{"compound": "Ba3SrCuO5", "space_group": "Pmmn, no. 59", "method": "r2SCAN", "volume [A^3/atom]": 18.0}
{"compound": "fcc Nd", "space_group": "Fm-3m", "system": "no spin", "method": "PBE", "volume [A^3/atom]": 35.5, "lab value": "Nd (P63/mmc): volume 34.18 Å³/atom (diffraction)"}
{"compound": "Y2Co2Br", "space_group": "P63/mmc", "method": "r2SCAN", "volume [A^3/atom]": 22.0}
{"compound": "AgReF6", "space_group": "R-3, no. 148", "method": "r2SCAN", "volume [A^3/atom]": 15.4}
{"compound": "Fe3Rh4Sb5", "space_group": "P-43m, no. 215", "method": "r2SCAN", "volume [A^3/atom]": 19.4}
{"compound": "Li6PdI8", "space_group": "Fm-3m, no. 225", "method": "r2SCAN", "volume [A^3/atom]": 28.6}
{"compound": "BaSrRu2O6", "space_group": "P4/mmm, no. 123", "method": "r2SCAN", "volume [A^3/atom]": 12.6}
{"compound": "FeAlO2(OH)2", "space_group": "Fdd2, no. 43", "method": "r2SCAN", "volume [A^3/atom]": 7.6}
{"compound": "Sr2Bi2Sn3I10", "space_group": "R-3m, no. 166", "method": "r²SCAN+rVV10", "volume [A^3/atom]": 41.6}
{"compound": "KMg2GaF6", "space_group": "R3m, no. 160", "method": "r2SCAN", "volume [A^3/atom]": 12.7}
{"compound": "LiMn3O6", "space_group": "Pmn21", "method": "r²SCAN+U", "volume [A^3/atom]": 9.9}
{"compound": "ZrCuB", "space_group": "Cmcm", "method": "r2SCAN", "volume [A^3/atom]": 12.8}
{"compound": "NaFeF4", "space_group": "Cmc21", "method": "r2SCAN", "volume [A^3/atom]": 13.4, "lab value": "NaFeF4 (P21/c): volume 12.99 Å³/atom (diffraction)"}
{"compound": "Mn4FeRh", "space_group": "P4/mmm", "method": "r2SCAN", "volume [A^3/atom]": 13.6}
{"compound": "BaInO2F", "space_group": "P-6m2", "method": "r2SCAN", "volume [A^3/atom]": 18.7}
{"compound": "BeH2B2O5", "space_group": "C2, no. 5", "method": "r2SCAN", "volume [A^3/atom]": 6.5}
{"compound": "Tl4TeO5", "space_group": "P1, no. 1", "method": "r²SCAN+rVV10", "volume [A^3/atom]": 18.2}
{"compound": "SrTiF6 (strontium fluorotitanate)", "space_group": "R-3, no. 148", "method": "r²SCAN+rVV10", "volume [A^3/atom]": 15.0}
{"compound": "NiCo3Fe2O8", "space_group": "C2/m", "method": "r2SCAN", "volume [A^3/atom]": 9.7}
{"compound": "K2O", "space_group": "R-3m", "method": "vdW-DF3-opt2", "volume [A^3/atom]": 23.3, "lab value": "K2O (Fm-3m): volume 22.22 Å³/atom (diffraction)"}
{"compound": "Na2Cr2O7", "space_group": "C2", "method": "PBE", "volume [A^3/atom]": 24.1, "lab value": "Na2Cr2O7 (P-1): volume 14.51 Å³/atom (diffraction)"}
{"compound": "W2Mo2ReC5", "space_group": "P-6m2, no. 187", "method": "PBE", "volume [A^3/atom]": 10.4}
{"compound": "Hg6O3Br", "space_group": "P-1", "method": "r²SCAN+D4", "volume [A^3/atom]": 23.4}
{"compound": "NiFe(CN2)2", "space_group": "P-6m2, no. 187", "method": "r²SCAN+rVV10", "volume [A^3/atom]": 9.9}